DFT results

1. tetragonal Ca₄BiSeSI in I4̄m2: LDA Voigt–Reuss–Hill shear modulus 29.64 GPa, aggregate Young's modulus Y (VRH) 72.90 GPa, highest Γ-point phonon frequency of the simulation cell 233.1 1/cm, VRH Poisson's ratio 0.230, polycrystalline longitudinal elastic wave velocity vl 4.303 km/s, aggregate shear-wave velocity VS 2.548 km/s
2. orthorhombic Al₅As₃O₃ in Pmm2: SevenNet-0 (machine-learned potential) Voigt–Reuss–Hill shear modulus 20.36 GPa, aggregate Young's modulus Y (VRH) 53.89 GPa, VRH Poisson's ratio 0.324, polycrystalline longitudinal elastic wave velocity vl 5.035 km/s, aggregate shear-wave velocity VS 2.571 km/s, Debye temperature ΘD from the average sound velocity 316.1 K
3. tetragonal LaBiO₂I₂ in P4mm: PET-OMAD-S (machine-learned potential) Voigt–Reuss–Hill shear modulus 13.99 GPa, aggregate Young's modulus Y (VRH) 35.24 GPa, elastic stiffness constant C11 111.6 GPa, elastic stiffness constant C12 34.82 GPa, elastic stiffness constant C13 4.10 GPa, elastic stiffness constant C33 14.15 GPa
4. hexagonal Mn₅Rh in P6̄2m: MACE-MPA-0 (machine-learned potential) Voigt–Reuss–Hill shear modulus 72.06 GPa, aggregate Young's modulus Y (VRH) 181.8 GPa, elastic stiffness constant C11 264.4 GPa, elastic stiffness constant C12 102.3 GPa, elastic stiffness constant C13 37.86 GPa, elastic stiffness constant C33 263.4 GPa
5. rhombohedral LaYSeP in R3m: PET-MAD-S 1.6 (machine-learned potential) Voigt–Reuss–Hill shear modulus 39.44 GPa, aggregate Young's modulus Y (VRH) 99.81 GPa, elastic stiffness constant C11 123.7 GPa, elastic stiffness constant C12 36.98 GPa, elastic stiffness constant C13 53.37 GPa, elastic stiffness constant C33 103.5 GPa
6. hexagonal Sc₂CSb in P6₃/mmc: MACE-MPA-0 (machine-learned potential) Voigt–Reuss–Hill shear modulus 54.89 GPa, aggregate Young's modulus Y (VRH) 136.9 GPa, elastic stiffness constant C11 190.7 GPa, elastic stiffness constant C12 71.94 GPa, elastic stiffness constant C13 40.45 GPa, elastic stiffness constant C33 142.6 GPa
7. cubic HfFeIrAl in F4̄3m: PBEsol Voigt–Reuss–Hill shear modulus 116.7 GPa, aggregate Young's modulus Y (VRH) 296.9 GPa, elastic stiffness constant C11 368.1 GPa, elastic stiffness constant C12 141.7 GPa, elastic stiffness constant C44 119.1 GPa, VRH Poisson's ratio 0.272
8. HfTaC2 in Pmmn: PET-OMAD-S (machine-learned potential) Voigt–Reuss–Hill shear modulus 169.1 GPa, aggregate Young's modulus Y (VRH) 419.2 GPa, VRH Poisson's ratio 0.240, polycrystalline longitudinal elastic wave velocity vl 5.976 km/s, aggregate shear-wave velocity VS 3.496 km/s, Debye temperature ΘD from the average sound velocity 511.2 K; vs lab value: HfTaC2 (alloy, Fm-3m): Young's modulus 523.8 GPa
9. trigonal SrLaAg₂Ge₂ in P3̄m1: SevenNet-0 (machine-learned potential) Voigt–Reuss–Hill shear modulus 19.00 GPa, aggregate Young's modulus Y (VRH) 50.02 GPa, elastic stiffness constant C11 95.00 GPa, elastic stiffness constant C12 43.88 GPa, elastic stiffness constant C13 34.76 GPa, elastic stiffness constant C33 40.91 GPa
10. SrCuSn2Si in I4mm: PET-OMat-S (machine-learned potential) Voigt–Reuss–Hill shear modulus 19.31 GPa, aggregate Young's modulus Y (VRH) 51.95 GPa, elastic stiffness constant C11 70.28 GPa, elastic stiffness constant C12 58.02 GPa, elastic stiffness constant C13 41.19 GPa, elastic stiffness constant C33 82.17 GPa
11. orthorhombic MgCd₄SeTe₄ in Imm2: PET-OMat-S (machine-learned potential) Voigt–Reuss–Hill shear modulus 13.40 GPa, aggregate Young's modulus Y (VRH) 35.78 GPa, VRH Poisson's ratio 0.335, polycrystalline longitudinal elastic wave velocity vl 3.257 km/s, aggregate shear-wave velocity VS 1.621 km/s, Debye temperature ΘD from the average sound velocity 166.1 K
12. rhombohedral LiYTe₂ in R3̄m: PET-MAD-S 1.6 (machine-learned potential) Voigt–Reuss–Hill shear modulus 19.87 GPa, aggregate Young's modulus Y (VRH) 49.76 GPa, elastic stiffness constant C11 72.24 GPa, elastic stiffness constant C12 18.88 GPa, elastic stiffness constant C13 17.36 GPa, elastic stiffness constant C33 52.97 GPa
13. monoclinic Sn₃Ge₂Si₃ in Cm: PBEsol Voigt–Reuss–Hill shear modulus 37.47 GPa, aggregate Young's modulus Y (VRH) 93.56 GPa, highest Γ-point phonon frequency of the simulation cell 371.8 1/cm, mixing energy relative to Ge₅Si₃ and Sn₅Si₃ in the Cm structure 27.12 meV atom⁻¹, VRH Poisson's ratio 0.248, calculated Vickers hardness (empirical relation) 5.658 GPa
14. monoclinic Ca₆SSe₅ in C2/m: PET-OMat-S+D3(BJ) (machine-learned potential) Voigt–Reuss–Hill shear modulus 36.53 GPa, aggregate Young's modulus Y (VRH) 89.99 GPa, highest Γ-point phonon frequency of the simulation cell 263.3 1/cm, VRH Poisson's ratio 0.232, polycrystalline longitudinal elastic wave velocity vl 5.306 km/s, aggregate shear-wave velocity VS 3.136 km/s
15. tetragonal LaCuGe₂Si in I4mm: MACE-MPA-0 (machine-learned potential) Voigt–Reuss–Hill shear modulus 25.28 GPa, aggregate Young's modulus Y (VRH) 68.59 GPa, elastic stiffness constant C11 97.64 GPa, elastic stiffness constant C12 74.23 GPa, elastic stiffness constant C13 66.09 GPa, elastic stiffness constant C33 108.7 GPa
16. monoclinic HfTiMo₂Si₄ in Pm: PET-MAD-S 1.6 (machine-learned potential) (remark: doubtful: it relaxed to a cell whose proportions differ from the given one's by over 8%) Voigt–Reuss–Hill shear modulus 99.09 GPa, aggregate Young's modulus Y (VRH) 250.1 GPa, VRH Poisson's ratio 0.262, polycrystalline longitudinal elastic wave velocity vl 6.431 km/s, aggregate shear-wave velocity VS 3.653 km/s, Debye temperature ΘD from the average sound velocity 492.1 K
17. monoclinic BiSbSeTe₂ in P2/m: PET-OMAD-S+D3(BJ) (machine-learned potential) Voigt–Reuss–Hill shear modulus 20.94 GPa, aggregate Young's modulus Y (VRH) 54.48 GPa, highest Γ-point phonon frequency of the simulation cell 164.4 1/cm, mixing energy relative to Sb₂SeTe₂ and Bi₂SeTe₂ in the R3̄m structure -0.258 meV atom⁻¹, VRH Poisson's ratio 0.301
18. cubic KBaSb in F4̄3m: PBEsol+D3(BJ) Voigt–Reuss–Hill shear modulus 9.64 GPa, aggregate Young's modulus Y (VRH) 25.42 GPa, elastic stiffness constant C11 38.90 GPa, elastic stiffness constant C12 15.73 GPa, elastic stiffness constant C44 8.52 GPa
19. Sc2TiO5 in Cmcm: rigid-ion Morse (force field) Voigt–Reuss–Hill shear modulus 70.73 GPa, aggregate Young's modulus Y (VRH) 187.2 GPa, VRH Poisson's ratio 0.324, polycrystalline longitudinal elastic wave velocity vl 8.737 km/s, aggregate shear-wave velocity VS 4.462 km/s, Debye temperature ΘD from the average sound velocity 637.5 K
20. Pd8NiPt in Cmmm: PET-OMat-S (machine-learned potential) Voigt–Reuss–Hill shear modulus 46.27 GPa, aggregate Young's modulus Y (VRH) 127.1 GPa, highest Γ-point phonon frequency of the simulation cell 211.4 1/cm, mixing energy relative to Pd₄Ni and Pd₄Pt in the I4/mmm structure -0.425 meV atom⁻¹, VRH Poisson's ratio 0.373, polycrystalline longitudinal elastic wave velocity vl 4.315 km/s
21. rhombohedral Pd₃Cu₂AuIn₆ in R3̄: MACE-MPA-0 (machine-learned potential) Voigt–Reuss–Hill shear modulus 10.25 GPa, aggregate Young's modulus Y (VRH) 29.32 GPa, highest Γ-point phonon frequency of the simulation cell 178.8 1/cm, mixing energy relative to PdAuIn₂ and PdCuIn₂ in the P3̄m1 structure 6.721 meV atom⁻¹, VRH Poisson's ratio 0.430
22. orthorhombic ZnY₃N in Pmmm: PET-OMat-S (machine-learned potential) Voigt–Reuss–Hill shear modulus 28.57 GPa, aggregate Young's modulus Y (VRH) 74.67 GPa, VRH Poisson's ratio 0.307, polycrystalline longitudinal elastic wave velocity vl 4.410 km/s, aggregate shear-wave velocity VS 2.329 km/s, Debye temperature ΘD from the average sound velocity 277.4 K
23. cubic Ra₂MgSeO₆ in Fm3̄m: PET-MAD-S 1.6 (machine-learned potential) Voigt–Reuss–Hill shear modulus 85.89 GPa, aggregate Young's modulus Y (VRH) 207.9 GPa, elastic stiffness constant C11 193.6 GPa, elastic stiffness constant C12 82.69 GPa, elastic stiffness constant C44 115.2 GPa, VRH Poisson's ratio 0.210
24. tetragonal MgLa₂N₂ in I4/mmm: PET-MAD-S 1.6 (machine-learned potential) Voigt–Reuss–Hill shear modulus 56.09 GPa, aggregate Young's modulus Y (VRH) 139.8 GPa, elastic stiffness constant C11 166.0 GPa, elastic stiffness constant C12 73.46 GPa, elastic stiffness constant C13 57.88 GPa, elastic stiffness constant C33 126.2 GPa
25. orthorhombic TaMo₂ in Cmcm: SevenNet-0 (machine-learned potential) Voigt–Reuss–Hill shear modulus 39.14 GPa, aggregate Young's modulus Y (VRH) 111.3 GPa, VRH Poisson's ratio 0.422, polycrystalline longitudinal elastic wave velocity vl 4.830 km/s, aggregate shear-wave velocity VS 1.778 km/s, Debye temperature ΘD from the average sound velocity 235.3 K
26. rhombohedral SrNiCuZn in R3m: MACE-MPA-0 (machine-learned potential) Voigt–Reuss–Hill shear modulus 25.25 GPa, aggregate Young's modulus Y (VRH) 64.22 GPa, elastic stiffness constant C11 120.5 GPa, elastic stiffness constant C12 46.44 GPa, elastic stiffness constant C13 11.13 GPa, elastic stiffness constant C33 70.80 GPa
27. cubic ZrCuIn in F4̄3m: MACE-MPA-0 (machine-learned potential) Voigt–Reuss–Hill shear modulus 45.17 GPa, aggregate Young's modulus Y (VRH) 116.0 GPa, elastic stiffness constant C11 155.7 GPa, elastic stiffness constant C12 56.52 GPa, elastic stiffness constant C44 42.43 GPa, VRH Poisson's ratio 0.284
28. triclinic Mn₂As₅P₃ in P1: SevenNet-l3i5 (machine-learned potential) Voigt–Reuss–Hill shear modulus 36.15 GPa, aggregate Young's modulus Y (VRH) 97.15 GPa, highest Γ-point phonon frequency of the simulation cell 393.7 1/cm, VRH Poisson's ratio 0.344, polycrystalline longitudinal elastic wave velocity vl 5.232 km/s, aggregate shear-wave velocity VS 2.554 km/s
29. monoclinic Na₅H₃F₂ in C2/m: PET-MAD-S 1.6 (machine-learned potential) Voigt–Reuss–Hill shear modulus 26.14 GPa, aggregate Young's modulus Y (VRH) 60.62 GPa, VRH Poisson's ratio 0.159, polycrystalline longitudinal elastic wave velocity vl 5.656 km/s, aggregate shear-wave velocity VS 3.600 km/s, Debye temperature ΘD from the average sound velocity 503.2 K
30. cubic Ba₂AsTaO₆ in Fm3̄m: SevenNet-0+D3(BJ) (machine-learned potential) Voigt–Reuss–Hill shear modulus 62.22 GPa, aggregate Young's modulus Y (VRH) 165.1 GPa, VRH Poisson's ratio 0.326, polycrystalline longitudinal elastic wave velocity vl 5.787 km/s, aggregate shear-wave velocity VS 2.938 km/s, Debye temperature ΘD from the average sound velocity 402.7 K
31. tetragonal HgSnN₂ in I4̄2d: PBEsol+SOC Voigt–Reuss–Hill shear modulus 40.52 GPa, aggregate Young's modulus Y (VRH) 109.9 GPa, elastic stiffness constant C11 158.3 GPa, elastic stiffness constant C12 114.6 GPa, elastic stiffness constant C13 111.4 GPa, elastic stiffness constant C33 157.8 GPa
32. monoclinic Ba₂Ca₂Au₄As₃P in Cm: PBEsol Voigt–Reuss–Hill shear modulus 35.66 GPa, aggregate Young's modulus Y (VRH) 90.61 GPa, highest Γ-point phonon frequency of the simulation cell 270.2 1/cm, mixing energy relative to BaCaAu₂As₂ and BaCaAu₂P₂ in the P3̄m1 structure 2.242 meV atom⁻¹, VRH Poisson's ratio 0.270, polycrystalline longitudinal elastic wave velocity vl 3.713 km/s